At the r2SCAN meta-GGA level, CaMnO$_{3}$ [Pnma, No. 62] shows a compression modulus of 199 GPa. As measured, it has a bulk modulus of 195 GPa (orthorhombic perovskite, 300 K, synchrotron powder XRD in diamond anvil cell).
According to DFT (PBEsol), ZrAs2 [Pnma] has a compression modulus of 122 GPa.
At the r2SCAN meta-GGA level, Al$_{3}$Be$_{2}$GaO$_{8}$ [P2$_{1}$/c, No. 14] shows a compression modulus of 232 GPa.
According to r2SCAN meta-GGA, Ba$_{8}$In$_{5}$O$_{27}$Ta$_{5}$ [P$\bar{3}$m1, No. 164] has a compression modulus of 162 GPa.
According to DFT (PBEsol), GaO$_{6}$Pt$_{2}$ [P4$_{2}$/mnm, No. 136] has a compression modulus of 242 GPa.
At the r2SCAN meta-GGA level, AlCoO$_{3}$ [R32, No. 155] shows a compression modulus of 267 GPa.
At the r2SCAN+rVV10 level, LaC3O [P-3m1] shows a compression modulus of 167 GPa.
According to r2SCAN meta-GGA, AgCu$_{4}$Hf [F$\bar{4}$3m, No. 216] has a compression modulus of 159 GPa.
According to r2SCAN meta-GGA, BNi [P4$_{2}$/nmc, No. 137] has a compression modulus of 277 GPa.
According to r2SCAN meta-GGA, CaGd2O3 [I4/mmm] has a compression modulus of 138 GPa.
According to r2SCAN meta-GGA, Ni$_{6}$RuZn [I4$_{1}$/amd, No. 141] has a compression modulus of 213 GPa.
At the r2SCAN meta-GGA level, La$_{4}$RhSn$_{4}$ [C2/m, No. 12] shows a compression modulus of 64 GPa.
According to r2SCAN meta-GGA, KBiO3 [P-31c] has a compression modulus of 60 GPa.
According to r2SCAN meta-GGA, AlAsO$_{20}$Si$_{2}$Y$_{8}$ [P1, No. 1] has a compression modulus of 139 GPa.
At the r2SCAN meta-GGA level, Hf$_{3}$NRe$_{3}$ [Fd$\bar{3}$m, No. 227] shows a compression modulus of 247 GPa.
At the r2SCAN meta-GGA level, AgBTi [P$\bar{3}$m1, No. 164] shows a compression modulus of 140 GPa.
According to r2SCAN meta-GGA, Hf2ON2 [Pnma] has a compression modulus of 249 GPa.
At the r2SCAN meta-GGA level, PbPd$_{2}$Sm [P6$_{3}$/mmc, No. 194] shows a compression modulus of 103 GPa.
According to r2SCAN meta-GGA, N$_{3}$TaZr$_{2}$ [I4/mmm, No. 139] has a compression modulus of 286 GPa.
At the r2SCAN+rVV10 level, LuN [Fm$\bar{3}$m, No. 225] shows a compression modulus of 190 GPa.
At the r2SCAN+rVV10 level, LiIn2AsTeSe [Imm2, orthorhombic] shows a compression modulus of 39 GPa.
According to r2SCAN+rVV10, Ga$_{2}$Ru$_{4}$SnZn [P4/mmm, No. 123] has a compression modulus of 219 GPa.
According to r2SCAN meta-GGA, Cs$_{2}$Cu$_{10}$Na$_{10}$Pt$_{13}$ [C2/m, No. 12] has a compression modulus of 35 GPa.
According to r2SCAN+rVV10, Br$_{4}$PbRb$_{2}$ [Pbca, No. 61] has a compression modulus of 13 GPa.